crystal	symmetry	case	functional	remark	result	measured
ZrMo2SnS8	P2/m, #10	at 4 gigapascals	GFN1-xTB (tight binding)	-	mean atomic volume 17 Å3/atom	-
AgAlO2	P63/mmc, #194	-	MS0	-	mean atomic volume 11 Å3/atom	volume 11.09 Å³/atom (diffraction)
Zr2As2Te	Immm, #71	-	DFT (LDA)	-	density of states within about 0.2 eV of the Fermi energy 0.165 states/eV per atom	-
Sn2ZrS3Te3	P3m1, #156	-	hybrid DFT (HSE06)	doubtful: it includes the strain energy of another functional's geometry	E_form -0.6 eV atom⁻¹	-
GaNbCN	P-6m2, #187	-	PET-MAD-S 1.6 (machine-learned potential)	without LO-TO splitting	highest phonon wavenumber at q = 0 (without LO–TO splitting) 717 1/cm	-
CuWS4	P2/c, #13	at 2 gigapascals	HISS+SOC	-	mean atomic volume 18 Å3/atom	-
C16H11IO	P1	-	PET-OMAD-S+D3(BJ) (machine-learned potential)	-	mean atomic volume 10 Å3/atom	-
In3LaAs2	P-3m1, #164	constrained to the Li3LaAs2 lattice	DFT (r2SCAN)	-	nearest-neighbor distance averaged over all atoms 2.743 Å; d_avg (In site to first-shell neighbours) 2.965 Å	-